Simulation summary

crystal	symmetry	case	method	remark	result	experiment
trigonal CaAg₂S₂ (calcium silver sulfide)	P-3m1	at 5 GPa	DFT-PBEsol	-	directionally averaged hole effective mass (harmonic mean) 0.374 mₑ; median photon energy hν for optical transitions 4.979 eV	-
trigonal Bi₂ClIS₂	P3m1	-	r2SCAN+D3(BJ)	-	directionally averaged hole effective mass (harmonic mean) 2.285 mₑ	-
monoclinic La₂TaNbO₈ (lanthanum tantalum niobium oxide)	C2	+1.6% biaxial strain in the (100) plane	TASK	doubtful	directionally averaged hole effective mass (harmonic mean) 1.806 mₑ	-
KLiSe	P4/nmm	-	DFT-PBEsol	doubtful	directionally averaged hole effective mass (harmonic mean) 0.957 mₑ	-
triclinic Al₂C₆Cl₁₀N₂S₄	P-1	-1% uniaxial strain along [001]	r2SCAN+D4	doubtful	directionally averaged hole effective mass (harmonic mean) 2.781 mₑ	-
monoclinic Br₈C₁₀N₂	P2₁/c	-	rVV10	doubtful	directionally averaged hole effective mass (harmonic mean) 3.297 mₑ	-
trigonal BaSrIn₄O₈ (barium strontium indium oxide)	P-31m	-	WC	-	directionally averaged hole effective mass (harmonic mean) 2.965 mₑ	-
tetragonal YbVO₄ (ytterbium vanadium oxide)	I4₁/amd	-	DFT-r2SCAN	doubtful	directionally averaged hole effective mass (harmonic mean) 4.212 mₑ	-
CsBaTeF	P4/nmm	-	LMBJ	doubtful	directionally averaged hole effective mass (harmonic mean) 1.674 mₑ	-
monoclinic Cl₃F₃GeSi	C2/m	at 4 GPa	r2SCAN+D3(BJ)	-	directionally averaged hole effective mass (harmonic mean) 1.266 mₑ	-
monoclinic AgCuS₃Sc₂Te	Cm	-	DFT-PBEsol	doubtful	directionally averaged hole effective mass (harmonic mean) 0.794 mₑ	-
cinnabar (HgS)	-	at 1 GPa	TPSS	-	directionally averaged hole effective mass (harmonic mean) 1.148 mₑ	-
trigonal Ca₂HgO₃ (calcium mercury oxide)	P-3m1	-	DFT-PBEsol	doubtful	directionally averaged hole effective mass (harmonic mean) 0.761 mₑ	-
β-SeSn	-	+1.5% biaxial strain in the (001) plane	AK13	-	directionally averaged hole effective mass (harmonic mean) 0.141 mₑ	unstrained SeSn (orthorhombic, Pnma): hole mass = 0.15 m_e (density-of-states)
hexagonal NaNbS₂ (sodium niobium sulfide)	P-6m2	-1% biaxial strain in the (0001) plane	DFT-r2SCAN	-	directionally averaged hole effective mass (harmonic mean) 0.668 mₑ; energy relative to the unstrained structure 2.402 meV/atom; average in-plane stress (σ_xx + σ_yy)/2 (tensile > 0) -2.176 GPa	-
monoclinic O₁₁Sb₂SrTa₂	Cm	-	DFT-r2SCAN	doubtful	directionally averaged hole effective mass (harmonic mean) 7.622 mₑ	-
theta-Al₂O₃	C2/m	-	mBEEF	-	directionally averaged hole effective mass (harmonic mean) 4.415 mₑ	-
orthorhombic ordered Ga₀.₂₅Sc₀.₇₅N	Imm2	-	GAM	-	directionally averaged hole effective mass (harmonic mean) 0.387 mₑ	-
triclinic C₆H₆N₂O₂S	P-1	-	r2SCAN+rVV10	doubtful	directionally averaged hole effective mass (harmonic mean) 5.896 mₑ	-
Pb3P2O8	C2/m	-	r2SCAN+rVV10	doubtful	directionally averaged hole effective mass (harmonic mean) 1.696 mₑ	-
monoclinic C₄H₉PO₄S	Pc	-	r2SCAN+rVV10	-	directionally averaged hole effective mass (harmonic mean) 1.734 mₑ	-
Hg3PbTe4	P-43m	-	EV93	doubtful: the gap is so narrow that the bands may be inverted	directionally averaged hole effective mass (harmonic mean) 1.238 mₑ	-
tetragonal Nb₂Co₂GaAs (niobium cobalt gallium arsenide)	I-42d	-	DFT-PBEsol	-	directionally averaged hole effective mass (harmonic mean) 0.387 mₑ	-
orthorhombic MnO₄S	Cmcm	-	DFT-PBEsol	-	directionally averaged hole effective mass (harmonic mean) 1.234 mₑ; max. atomic spin moment m_s 4.520 μ_B	ordered moment = 4.8 μB (for Mn, 4.2 K, neutron powder diffraction)